DFT-PBEsol gives AgCo2Sn4 (space group R-3m, #166) a density of states within about 0.2 eV of the Fermi energy of 0.531 states/eV per atom, a Hill shear modulus of 45.82 GPa, a VRH Young's modulus of 119.8 GPa, an elastic constant C11 of 156.6 GPa, an elastic constant C12 of 79.38 GPa and an elastic constant C13 of 70.22 GPa. r²SCAN+SOC predicts that AgAuIn4 (space group Amm2, #38) has a computed band gap of 0.00 eV. MACE-MPA-0 (machine-learned potential) gives scheelite-type samarium arsenate a cell volume per atom of 12.8 Å3/atom. PET-OMat-S (machine-learned potential) gives U2CoPtGe (space group Pmc21) a formation energy from the elements of -0.43 eV per atom. SevenNet-l3i5 (machine-learned potential) gives Co7Cu2Ni (space group P3m1, #156) (at 20 GPa) a cell volume per atom of 10.1 Å3/atom. As measured, BiOF (P4/nmm) has a volume of 14.57 Å³/atom (diffraction). DFT-r2SCAN gives BiOF (space group R-3m) a cell volume per atom of 15.5 Å3/atom. DFT-r2SCAN gives As4BeCdGe2 (space group I-4, #82) a hole conductivity effective mass (directional harmonic mean) of 0.130 m_0. HSE06@PBE gives anticotunnite lithium sulfide a computed Eg^dir of 5.119 eV. HLE17 gives CsMnCl3 (space group Pm-3m) a net spin moment of 0.00 μB/atom. TASK predicts that BeCdMgS4Sn (space group I-4, #82) has a computed band gap of 1.20 eV. MACE-MPA-0 (machine-learned potential) gives Sc3Sb2Bi (space group P63/mmc) a B0 of 64 GPa. DFT-HSE06 predicts that AgBr2Cs (space group P4/nmm, #129) has a formation energy from the elements of -1.28 eV per atom. N12 gives AlMo8NiW2 (space group P-1, #2) a density of states within about 0.4 eV of the Fermi energy of 0.866 states/eV per atom. DFT-HSE06 predicts that MoCr4In (space group F-43m) has a density of states within about 0.2 eV of the Fermi energy of 0.419 states/eV per atom, a Hill shear modulus of 103.6 GPa, a VRH Young's modulus of 272.0 GPa, an elastic constant C11 of 353.5 GPa, an elastic constant C12 of 187.4 GPa and an elastic constant C44 of 120.0 GPa. Experimentally, unstrained YSi2 (phase not stated) has a band gap of 0 eV (metallic, no gap). DFT-HSE06 gives yttrium disilicide (space group P6/mmm, #191) (strained +3.38% in shear between [1-100] and [11-20]) a computed band gap of 0.00 eV. LDA+SOC predicts that Cs2LiCrH6 (space group P-3m1) (spins alternating (0001) planes) has a net spin moment of 0.00 μB/atom.